Computed values

Q: What does HISS give for C₁₆H₂₄B₂P₂ in P1̄ (pressurized to 1 GPa)?
A: The computed smallest direct gap is 5.314 eV and the hole mass (harmonic mean over directions) is 1.879 m_e.

Task: estimate the hybrid DFT (HSE06) result for AgI₃ in R3̄m (pressurized to 1.5 GPa).
Answer: computed smallest direct gap 0.884 eV

Q: What does DD-r2SCANH give for AlNbF₈ in Amm2?
A: The computed smallest direct gap is 9.940 eV.

Task: estimate the evGW@r2SCAN result for Sr3WS6 in C2/m.
Answer: computed smallest direct gap 1.544 eV and median energy of the optical transitions 3.130 eV

Task: estimate the r2SCAN+D3(BJ)-ATM+SOC result for C4H12Br6O4Ta2 in P-1 (at 0.5 GPa).
Answer: computed smallest direct gap 2.823 eV

Q: What does hybrid DFT (HSE06) give for Ca3Sc3Sn2TaO14 in P321?
A: The computed smallest direct gap is 4.704 eV and the hole mass (harmonic mean over directions) is 1.679 m_e.

Task: estimate the hybrid DFT (HSE06) result for SnGeSeTe in Pm (+3% biaxial strain in the (001) plane, other dimensions held).
Answer: computed smallest direct gap 1.183 eV

Task: estimate the rMS-RPBEl result for Li₂HgSiSe₃Te in Cm.
Answer: computed smallest direct gap 1.405 eV

Q: What does DFT (PBEsol) give for Mg2SnSiN4 in I-4 (-4.5% biaxial strain in the (001) plane)?
A: The computed smallest direct gap is 2.445 eV.

Task: estimate the hybrid DFT (HSE06) result for PbSrBiSbO₆ in F4̄3m (keeping the BaSrBiSbO₆ lattice).
Answer: computed smallest direct gap 2.558 eV

Q: What does DFT (LDA) give for C₄F₁₂O₅Sb₂ in C2/c (pressurized to 3 GPa)?
A: The computed smallest direct gap is 3.961 eV.

Task: estimate the DFT (r2SCAN) result for Mg2Pb3GeSn2S8 in C2/m (on the lattice of Mg2Pb3GeSn2Se8).
Answer: computed smallest direct gap 0.676 eV

Q: What does M06-SX give for ordered LaBi₂O₄Br₀.₅Cl₀.₅ in I4/mmm?
A: The computed smallest direct gap is 3.147 eV.

Task: estimate the evGW@r2SCAN result for BaCu2Se2 in Pnma (-1.5% biaxial strain in the (001) plane).
Answer: computed smallest direct gap 1.300 eV and median energy of the optical transitions 4.723 eV
When unstrained BaCu2Se2 (Pnma) is measured, the band gap is 1.63 eV (diffuse reflectance).

Task: estimate the GW (G₀W₀@r2SCAN) result for C₅H₅ClIN in P2₁/m (uniaxially strained by -1.5% along [001]).
Answer: computed smallest direct gap 4.701 eV

Q: What does GW (G₀W₀@r2SCAN) give for tin(II) bromide (SnBr₂) in Pnma (+3% strain along [001], no Poisson relaxation)?
A: The computed smallest direct gap is 3.652 eV.
When unstrained SnBr2 (Pnma) is measured, the band gap is 3.4 eV (powder, 300 K, diffuse reflectance).